Simulation summary

Gadox (Gd2O2S), under biaxial strain of +1.5% in the (11-20) plane by r2SCAN meta-GGA → maximum atom-resolved spin moment 6.754 μ_B; vs expt.: unstrained Gd2O2S (P-3m1): ordered moment 6.78 μB (powder, for Gd, 1.8 K, magnetisation plateau above 12 T)
Co3Ni5 (I-4m2), in the Rh3Ni5 lattice by DFT (PBEsol) → aggregate shear-wave velocity VS 3.071 km s⁻¹, Debye temperature from elastic wave velocities 447.1 K
Sc4ZrAg (P4/mmm), under biaxial strain of +2.4% in the (001) plane by r2SCAN meta-GGA → electronic density of states near the Fermi level (within about 0.2 eV) 1.397 states/eV per atom, total energy per atom referenced to zero strain 5.788 meV per atom, mean in-plane stress σ∥ (positive = tensile) 1.674 GPa
B6P5As (Cm), under +2.25% shear between [001] and [010] by HSE06 hybrid DFT → calculated lowest direct bandgap 2.116 eV
Ta2CrMn3 (R-3m), spins parallel by DFT-LDA (remark: doubtful) → average volume per atom 12.6 Å3/atom
hexagonal Ni2In (P6_3/mmc) by OFR2 → average volume per atom 13.5 Å3/atom; vs expt.: volume 12.97 Å³/atom (diffraction)
HfCr6P4 (P-6m2) by r2SCAN meta-GGA → a-axis lattice constant 7.025 Å, c lattice constant 3.160 Å, ρ_calc 7.555 g cm⁻³, average nearest-neighbour interatomic distance 2.345 Å
Hf2IrPtCu2Al2 (P-4m2), in the Ti2IrPtCu2Al2 lattice by HSE06 hybrid DFT → electronic density of states near the Fermi level (within about 0.2 eV) 0.366 states/eV per atom